PW91 run on tetragonal Fe2Co3Ni3 (space group No. 115) finished: density of electronic states g(E) within roughly 0.2 eV on either side of the Fermi level = 0.750 states/eV per atom, spin polarization near the Fermi level = -48.97 %, largest local magnetic moment (spin contribution) = 2.725 Bohr magnetons
revPBE run on ReRu3 (space group P63/mmc), +2.25% biaxial strain in the (10-10) plane finished: density of electronic states g(E) within roughly 0.2 eV on either side of the Fermi level = 0.741 states/eV per atom
PBEsol run on cubic vanadium monohydride (space group No. 225), using the NiH cell parameters finished: density of electronic states g(E) within roughly 0.2 eV on either side of the Fermi level = 0.673 states/eV per atom, Fermi-surface average of vF = 3.731 10⁵ m/s, C11 = 408.7 GPa, C12 = 421.8 GPa, C44 = -63.15 GPa
LDA run on SnMoSe4, atomically thin sheet, uniaxial ΔL/L0 = +0.8% along the in-plane direction orthogonal to a shortest lattice vector finished: density of electronic states g(E) within roughly 0.2 eV on either side of the Fermi level = 0.321 states/eV per atom, uniaxial membrane stress (negative in compression) = 0.470 N/m
PBEsol run on rock salt chromium mononitride (space group No. 225) (remark: not the ground state) finished: density of electronic states g(E) within roughly 0.2 eV on either side of the Fermi level = 1.162 states/eV per atom, Fermi-surface average of vF = 2.500 10⁵ m/s, spin polarization near the Fermi level = 55.75 %, arithmetic mean of the Voigt and Reuss shear moduli = 97.51 GPa, Young's modulus E in the Hill approximation = 251.8 GPa, C11 = 432.3 GPa; vs observed: Young's modulus 400 GPa (298 K); CrN (Fm-3m): C11 540 GPa (film, X-ray diffraction strain analysis of a polycrystalline coating)
LDA (VWN) run on hexagonal tin(IV) sulfide (space group No. 194) (remark: doubtful) finished: density of electronic states g(E) within roughly 0.2 eV on either side of the Fermi level = 0.207 states/eV per atom
PBE run on AgSn8Sb (space group C222) (remark: doubtful) finished: density of electronic states g(E) within roughly 0.2 eV on either side of the Fermi level = 0.537 states/eV per atom
PBEsol run on Ti2Mo2CN (space group I-4m2), at 6 GPa finished: density of electronic states g(E) within roughly 0.2 eV on either side of the Fermi level = 0.793 states/eV per atom
PBEsol run on TaMoN2 (space group P-3m1), -0.8% biaxial strain in the (10-10) plane finished: density of electronic states g(E) within roughly 0.2 eV on either side of the Fermi level = 0.380 states/eV per atom, Fermi-surface average of vF = 6.307 10⁵ m/s, energy relative to the unstrained structure = 3.385 meV atom⁻¹, mean in-plane stress (negative in compression) = -6.093 GPa
WC run on trigonal IrPtO4 (space group No. 164), biaxial ε∥ = -0.8%, (0001) plane finished: density of electronic states g(E) within roughly 0.2 eV on either side of the Fermi level = 0.438 states/eV per atom
WC run on rhombohedral NiAgCu2 (space group No. 166) finished: density of electronic states g(E) within roughly 0.2 eV on either side of the Fermi level = 0.548 states/eV per atom, Fermi-surface average of vF = 5.318 10⁵ m/s, largest local magnetic moment (spin contribution) = 0.000 Bohr magnetons
vdW-DF-cx run on monoclinic ordered Hf0.25Zr0.5Ti0.25N (space group No. 12), +2% strain applied along the [001] axis finished: density of electronic states g(E) within roughly 0.2 eV on either side of the Fermi level = 0.372 states/eV per atom
RPBE run on tetragonal NbCo2Ga (space group No. 123) finished: density of electronic states g(E) within roughly 0.2 eV on either side of the Fermi level = 0.740 states/eV per atom, Fermi-surface average of vF = 3.791 10⁵ m/s
WC run on hexagonal ScTaGeO (space group No. 187) finished: density of electronic states g(E) within roughly 0.2 eV on either side of the Fermi level = 0.759 states/eV per atom
rVV10 run on tetragonal ordered Al0.5Ga0.5 (space group No. 123), 2 GPa finished: density of electronic states g(E) within roughly 0.2 eV on either side of the Fermi level = 0.388 states/eV per atom, Fermi-surface average of vF = 14.62 10⁵ m/s
r2SCAN run on rhombohedral PtNi3Si4 (space group No. 146) finished: density of electronic states g(E) within roughly 0.2 eV on either side of the Fermi level = 0.357 states/eV per atom